DFT results

intermetallic Fe2Co3Al (C2/m, #12) | PET-OMat-S (machine-learned potential) | formation energy: -0.17 eV/atom
iron manganese germanide Fe6MnGe (P4/mmm, #123) | GGA-PBEsol | total magnetic moment per atom: 1.54 Bohr magnetons per atom
potassium rhodium selenide KRhSe2 (R-3m, #166), uniaxially strained by +2% along [0001] | r²SCAN | volume: 23.1 Å³ per atom
Ag6SbPSe6 (R3) | MACE-MPA-0 (machine-learned potential) (remark: without LO-TO splitting) | ω_max(Γ): 293 1/cm
GeSb2S4 (R-3m, #166) | LDA (remark: doubtful: it includes the strain energy of another functional's geometry) | formation energy: -0.18 eV/atom
ScInTe2 (P-3m1) | r²SCAN | incompressibility: 34 GPa
calcium ruthenium iron phosphide CaRuFeP2 (I-4m2, #119) | LDA | calculated band gap E_g: 0.00 eV
Al7Sb5As2 (R3m, #160) | r²SCAN | volume: 27.6 Å³ per atom
SbNS2Cl6 (Immm, #71), under 6 GPa pressure | r2SCAN+D3(BJ) | volume: 20.7 Å³ per atom [experimental value: SbNS2Cl6 (Immm) at ambient pressure: volume = 26.22 Å³/atom (diffraction)]
scandium chromium germanide ScCr2Ge2 (I4/mmm, #139), ε_biax = -1% in the (001) plane | GGA-PBEsol | volume: 15.4 Å³ per atom
Hf5Ga2B3 (R-3m) | MACE-MPA-0 (machine-learned potential) | incompressibility: 105 GPa
ordered Mg0.5Zn0.5O (C2/m, #12), ε_biax = -1.5% in the (001) plane | GGA-PBEsol | volume: 9.4 Å³ per atom
beryllium oxide BeO (P42/mnm, #136), ε_biax = -1% in the (001) plane | GGA-PBEsol (remark: without LO-TO splitting) | ω_max(Γ): 971 1/cm [experimental value: unstrained BeO (bromellite, P63mc): highest zone-centre phonon = 1097 cm⁻¹ (Raman)]
BaNiSe2O8 (R-3, #148) | BLYP | largest single-site spin moment (m_max): 1.597 Bohr magnetons
chalcopyrite ZnGeAs2, uniaxially strained by +1.6% along [100] | GGA-PBEsol | E_strained − E_unstrained: 1.271 meV atom⁻¹ | σ (uniaxial, tension positive): 1.178 GPa
gold silver sulfide AuAg2S2 (I4/mmm, #139) | LDA | electronic density of states near the Fermi level (within about 0.2 eV): 0.203 states/eV per atom